Computed values

At the WC level, a film with its surfaces parallel to the (100) planes of magnesium zinc oxide Mg₅ZnO₆ (≈13 Å thick, Mg → Cd substitution at the outermost Mg sites) shows an ionization energy of 4.81 eV. At the r2SCAN level, a two-dimensional structure of InGaSSe (remark: doubtful) shows an ionization energy of 6.10 eV. At the r2SCAN+rVV10 level, a sheet of α-SnO (P4/nmm) (3 layers) shows an ionization energy of 4.41 eV. In experiments on SnO (P4/nmm), the ionisation energy is 4.65 eV (film, p-type, measured in air, photoelectron spectroscopy in air). At the HSE06@PBE level, the (110) surface of SiGeO4 (I41md) (8.6 Å film) shows an ionization energy of 9.82 eV. At the revPBE level, a (001)-oriented rutile titanium(IV) oxide surface (P4₂/mnm) (4.4-Å-thick slab) shows an ionization energy of 5.21 eV. Experimentally, the (001) surface of TiO2 (P42/mnm) has an ionisation energy of 7.36 eV (single crystal, (001) face, photoelectron spectroscopy). At the HSE06@PBE level, a (110)-oriented monoclinic yttrium orthoniobate surface (14.4-Å-thick slab) shows an ionization energy of 6.66 eV. According to LDA, a (100)-oriented yttrium monoaluminate perovskite surface (10.7-Å-thick slab) has an ionization energy of 6.58 eV. At the PW91 level, a two-dimensional structure of Hf₂ZrS₂Se₄ shows an ionization energy of 5.72 eV. At the HSE06 level, a (112̄0)-oriented InAlPSb surface (P3m1) (8.5-Å-thick slab) shows an ionization energy of 5.53 eV. At the HSE06@PBE level, a two-dimensional structure of Ga₂TeSe (R3m) (thickness of 2 layers) (remark: doubtful) shows an ionization energy of 5.85 eV. According to PBE+D3(BJ), a two-dimensional structure of bismuth indium selenide BiInSe₃ (C2/m) (thickness of 2 layers) has an ionization energy of 5.66 eV. According to PBE0@PBE, a two-dimensional structure of SiH (P3̄m1) (thickness of 2 layers) has an ionization energy of 5.87 eV.